Q: What does DFT (r2SCAN) give for orthorhombic ordered Hf0.25Zr0.25Ti0.5Se2 (space group C222) (-0.75% biaxial strain in the (010) plane)?
A: The distance from titanium to the furthest atom in its first coordination sphere is 2.591 Å and the lattice strain perpendicular to the (010) planes is 0.720 %.

Q: What does DFT-PBEsol give for tetragonal GeScSbSe4 (space group I-4m2) (-1.2% uniaxial strain along [001])?
A: The mean strain normal to the load axis is 0.079 %.

Q: What does rev-vdW-DF2 give for orthorhombic ordered W0.75Mo0.25Se2 (space group Pmm2) (+3% biaxial strain in the (010) plane)?
A: The electron effective mass m* is 0.60 m₀.

Q: What does MACE-MPA-0 (machine-learned potential) give for rhombohedral ordered Sc0.5Al0.5N (space group R-3m) (-1% biaxial strain in the (10-10) plane)?
A: The mean atomic volume is 9.8 A^3/atom.

Q: What does DFT (LDA) give for gamma-Zn3P2O8 (+2% uniaxial strain along [010], other dimensions held)?
A: The electron effective mass m* is 0.42 m₀.

Task: estimate the PBE+D3(BJ) result for trigonal ordered NbMoS0.5Se3.5 (space group P3m1) (+1.6% uniaxial strain along [1-100]).
Answer: mean strain normal to the load axis -0.327 %

Q: What does DFT (LDA) give for orthorhombic BiAg4 (space group Ccce)?
A: The density of electronic states g(E) within roughly 0.2 eV on either side of the Fermi level is 0.319 states/eV per atom.

Q: What does SevenNet-l3i5+D3(BJ) (machine-learned potential) give for rhombohedral ordered AlP0.5Sb0.5 (space group R3m) (+3.6% shear strain between [1-100] and [11-20])?
A: The energy relative to the unstrained structure is 2.910 meV atom⁻¹ and the shear stress τ is 1.062 GPa.

Q: What does DFT-PBEsol give for GaAs (remark: without LO-TO splitting)?
A: The highest Γ-point phonon frequency is 264 cm⁻¹.
When it is measured, the highest zone-centre phonon is 269.1 cm⁻¹ (polycrystal, 295 K, micro-Raman).

Q: What does DFT-PBE give for monoclinic NiZr2P (space group P21/m) (+2.4% biaxial strain in the (001) plane)?
A: The mean atomic volume is 17.3 A^3/atom.

Q: What does CHGNet 0.3.0 (machine-learned potential) give for tetragonal MnNaSb (space group P4/nmm)?
A: The mean atomic volume is 24.2 A^3/atom.

Task: estimate the PET-MAD-S 1.6 (machine-learned potential) result for Tl3VSe4 (space group I-43m) (-1.5% biaxial strain in the (001) plane).
Answer: energy relative to the unstrained structure 2.263 meV atom⁻¹ and average in-plane stress (tensile positive) -0.803 GPa

Task: estimate the DFT-PBEsol result for monoclinic Ti2RuHfO8 (space group C2/m) (on the lattice of HfZrTi2O8).
Answer: avg. NN distance rNN 1.999 Å and mean distance d_avg of the 6 nearest atoms from the Ru site 2.010 Å

Task: estimate the DFT-PBEsol result for orthorhombic SnTiBa2O6 (space group Pmm2).
Answer: theoretical band-gap energy 1.71 eV

Q: What does DFT (r2SCAN) give for wolframite-type TaScO4 (space group P2/c) (+3% uniaxial strain along [001])?
A: The unit-cell edge length a is 4.751 Å, the b lattice parameter is 5.680 Å, the c-axis length is 5.279 Å, the D_calc is 6.761 g cm⁻³, the avg. NN distance rNN is 1.967 Å and the shortest O–X distance (X in the first shell) is 1.899 Å.

Task: estimate the SevenNet-0+D3(BJ) (machine-learned potential) result for cubic Al2HgS4 (space group Fd-3m).
Answer: mean atomic volume 19.4 A^3/atom
As measured, Al2HgS4 (I-4) has a volume of 22.07 Å³/atom (diffraction).

Q: What does PET-OMAD-S (machine-learned potential) give for wurtzite-derived ZnSiN2?
A: The mean atomic volume is 10.3 A^3/atom.

Task: estimate the rev-vdW-DF2 result for hexagonal GePbC2 (space group P-6m2) (remark: without LO-TO splitting).
Answer: highest Γ-point phonon frequency 769 cm⁻¹

Q: What does PBE+D3(BJ) give for trigonal ordered GaTe0.25Se0.5S0.25 (space group P3m1)?
A: The electron effective mass m* is 0.11 m₀.

Task: estimate the AM05 result for orthorhombic SnMg2O4 (space group Pbam).
Answer: energy relative to the Imma phase 25.40 meV atom⁻¹

Task: estimate the LDA (VWN) result for trigonal AlCuNi (space group P3m1).
Answer: density of electronic states g(E) within roughly 0.2 eV on either side of the Fermi level 0.518 states/eV per atom and mean Fermi speed 5.015 10⁵ m/s

Q: What does RPBE give for L10 FeNi (space group P4/mmm) (remark: doubtful: it includes the strain energy of another functional's geometry)?
A: The configurational energy (R-3m ordering taken as zero) is -78.91 meV atom⁻¹.

Task: estimate the PET-OMat-S (machine-learned potential) result for K2Hg3Sn2S8 (space group C2).
Answer: frequency of the lowest Γ-point optical mode (negative values denote imaginary frequencies) 19.94 cm⁻¹

Task: estimate the DFT-PBEsol result for trigonal ordered Hg0.5Zn0.5S (space group P3m1).
Answer: elastic constant C13 48.40 GPa, elastic constant C33 128.1 GPa and elastic constant C44 19.91 GPa